As measured, Li2CN2 (I4/mmm) has a = 3.687, c = 8.668 Å (X-ray diffraction) and a density of 1.51 g/cm³ (tetragonal). PBEsol gives Li2CN2 (dilithium cyanamide) (I4/mmm) a unit-cell parameter a of 3.658 Å, a unit-cell edge length c of 8.694 Å, a crystallographic density Dx of 1.539 g cm⁻³, a mean NN distance of 1.563 Å, a minimum first-shell distance around N of 1.235 Å and a d_max from N to its first coordination shell of 1.235 Å.
PBEsol predicts that YCo2P2 (I4/mmm) has an electronic DOS in a window of about ±0.2 eV centered on the Fermi energy of 0.484 states/eV per atom, a spin polarization ratio near the Fermi energy of 0.08 %, a maximum site-projected spin moment of 0.578 μB, an E_MAE (easy axis > 0) of 0.063 meV/atom, a Ku of 0.751 MJ/m³ and an orbital magnetic moment of the most magnetic element of 0.030 μB.